DFT results

Compound, Space group, Theory, Remark, Result, experiment
LiNiPaO₄, Imma, r2SCAN+U, -, theoretical min. direct gap 3.07 eV; bandgap calculated with spin–orbit coupling (SOC) 2.89 eV, -
Ho2(CO3)(OH)4, P21/c, HSE06, 4f levels left out, theoretical min. direct gap 7.02 eV, -
Fr2PdP2, Cmcm, HSE06, -, theoretical min. direct gap 1.87 eV; bandgap calculated with spin–orbit coupling (SOC) 1.41 eV; theoretical minimum vertical band gap in the presence of SOC 1.87 eV, -
Pb₂MnUO₆, C2/m, HSE06, -, theoretical min. direct gap 2.26 eV; bandgap calculated with spin–orbit coupling (SOC) 2.08 eV, -
Cs₃KCdCl₆, R3̄c, HSE06, -, theoretical min. direct gap 5.69 eV; bandgap calculated with spin–orbit coupling (SOC) 5.58 eV, -
MgNiFe₄O₈, C2/m, GW (G0W0 from r2SCAN), -, theoretical min. direct gap 2.23 eV; bandgap calculated with spin–orbit coupling (SOC) 1.97 eV; separation of the spin-resolved valence band edges E_v↑ and E_v↓ 0.24 eV; absolute energy difference between the majority- and minority-spin CBMs 0.66 eV; quasiparticle weight at the valence band maximum 0.70; quasiparticle weight at the conduction band minimum 0.64, "MgNiFe4O8 (alloy, Fd-3m): band gap 1.92 eV (nanostructure, UV-visible spectroscopy)"
K₃AlBi₂, Ibam, HSE06, -, theoretical min. direct gap 0.91 eV; bandgap calculated with spin–orbit coupling (SOC) 0.39 eV; theoretical minimum vertical band gap in the presence of SOC 0.39 eV, -
SrV(PO4)2, P-1, HSE06, -, theoretical min. direct gap 3.26 eV, -
Li₂YCl₅, Cmcm, HSE06, -, theoretical min. direct gap 5.84 eV; bandgap calculated with spin–orbit coupling (SOC) 5.72 eV, -
Ba3Fe2ZrO8, P-3m1, HSE06, -, theoretical min. direct gap 4.22 eV, -
FeSbF₄, C2/m, HSE06, -, theoretical min. direct gap 0.19 eV; bandgap calculated with spin–orbit coupling (SOC) 0.19 eV, -
C₂HAgN₄O₂, P2₁/c, HSE06, -, theoretical min. direct gap 2.91 eV; bandgap calculated with spin–orbit coupling (SOC) 2.77 eV, -
Mn₂VO₅, C2/c, HSE06, -, theoretical min. direct gap 1.96 eV, -
K₂Na₂ThO₄, C2/m, HSE06, -, theoretical min. direct gap 3.36 eV; bandgap calculated with spin–orbit coupling (SOC) 3.23 eV; theoretical minimum vertical band gap in the presence of SOC 3.25 eV, -
FeRhSbO₆, P3̄1c, HSE06, -, theoretical min. direct gap 1.04 eV, -
RbCaNpCl₆, P3̄1c, HSE06, -, theoretical min. direct gap 3.86 eV, -
Sr₂MnHfO₆, I4/m, HSE06, -, theoretical min. direct gap 3.46 eV; bandgap calculated with spin–orbit coupling (SOC) 3.45 eV, -
C30H36S4, P-1, HSE06, -, theoretical min. direct gap 2.22 eV; bandgap calculated with spin–orbit coupling (SOC) 2.19 eV, -
Cs₃K₃CaI₈, R3̄m, r2SCAN+rVV10, -, theoretical min. direct gap 4.46 eV; bandgap calculated with spin–orbit coupling (SOC) 4.15 eV, -
ZnSnSbP, Cc, GW (G0W0 from r2SCAN), -, theoretical min. direct gap 0.89 eV; quasiparticle weight at the valence band maximum 0.76; quasiparticle weight at the conduction band minimum 0.77; bandgap calculated with spin–orbit coupling (SOC) 0.83 eV; theoretical minimum vertical band gap in the presence of SOC 0.83 eV, -
LiAgBr₄, C2/c, HSE06, -, theoretical min. direct gap 1.35 eV; bandgap calculated with spin–orbit coupling (SOC) 1.05 eV, -
Na₃SrEu₂BiSb₂, Amm2, HSE06, -, theoretical min. direct gap 1.16 eV, -
Ba2YbSeO6, Fm-3m, HSE06, -, theoretical min. direct gap 1.98 eV, -
CaNpTiO₆, P3̄1c, r2SCAN+U, -, theoretical min. direct gap 2.58 eV; bandgap calculated with spin–orbit coupling (SOC) 2.32 eV, -